GFN1-xTB (tight binding) gives Cu a volume of 14.0 Å³/atom. When Cu (Fm-3m) is measured, the volume is 11.58 Å³/atom (diffraction). SevenNet-0 (machine-learned potential) gives HfZr2TiSi4 (Pm) a volume of 17.0 Å³/atom.